DFT results

When Ca₃S₂Te (space group P-3m1, trigonal) (biaxial ε∥ = -2.25%, (0001) plane) is calculated with PBEsol, the volume is 24 Å³ per atom.
When beta-Mg₂P₂O₇ is calculated with HSE06, the lattice constant a is 6.448 Å, the lattice constant b is 8.288 Å, the lattice constant c is 4.507 Å, the density is 3.159 g/cm³, the mean distance to the nearest neighbour is 1.617 Å and the β of the conventional cell is 103.7 °. As measured, Mg2P2O7 (monoclinic, P21/c) has a density of 3.058 g/cm³.
We ran OFR2 on Pd3Si (space group Pm-3m) and found that its density of states within about 0.2 eV of the Fermi level is 0.287 states/eV per atom and its mean Fermi velocity is 2.351 10⁵ m/s.
We ran PBEsol on LaAuSe₂ (space group Pnnm, orthorhombic) (biaxial ε∥ = -4.5%, (010) plane) (remark: without LO-TO splitting) and found that its highest zone-center phonon frequency is 230 cm⁻¹.
We ran LDA on 1T-NiTe₂ and found that its volume is 21 Å³ per atom. In experiments on NiTe2 (P-3m1), the volume is 22.94 Å³/atom (diffraction).
When KBeSb (space group P-6m2, hexagonal) is calculated with vdW-DF2, the lowest optical phonon at the zone centre (negative if imaginary) is 88.32 cm⁻¹.
We ran r2SCAN on Mg2Cd3S4Se (space group R3m) and found that its lowest optical phonon at the zone centre (negative if imaginary) is 28.31 cm⁻¹.
When In₃AlAs₂Bi₂ (space group P3m1, trigonal) is calculated with HISS, the computed band gap is 0.0 eV.
We ran r2SCAN on ScPt₂Si₂ (space group I4/mmm, tetragonal) and found that its volume is 16 Å³ per atom.
We ran PBEsol on PtAu₂Zn (space group P4/mmm, tetragonal) and found that its elastic constant C13 is 163.5 GPa, its elastic constant C33 is 251.1 GPa, its elastic constant C44 is 85.14 GPa, its Drude plasma energy (mean over directions) is 4.625 eV, its Drude plasma energy (in the basal plane) is 5.087 eV and its Drude plasma energy (along c) is 3.523 eV.
When AgCuSn (space group Imm2) is calculated with PBEsol, the lowest optical phonon at the zone centre (negative if imaginary) is 83.75 cm⁻¹.
When HfTi₂N₂ (space group Immm, orthorhombic) is calculated with PET-OMat-S (machine-learned potential), the volume is 12 Å³ per atom.
We ran LDA on Ca₂Mg₃La (space group P4/mmm, tetragonal) and found that its formation energy is -0.1 eV per atom.
When MgZr₂Rh (space group P4mm, tetragonal) (uniaxial strain ∥ [110]: +0.5%) is calculated with optB88-vdW, the volume is 20 Å³ per atom.
We ran HISS on PNO₂F₆ (space group Cmmm, orthorhombic) and found that its computed band gap is 6.5 eV.
When 2H-TaS₂ (uniaxial strain ∥ [1-100]: -1.5%) is calculated with rVV10, the lowest optical phonon at the zone centre (negative if imaginary) is 24.92 cm⁻¹.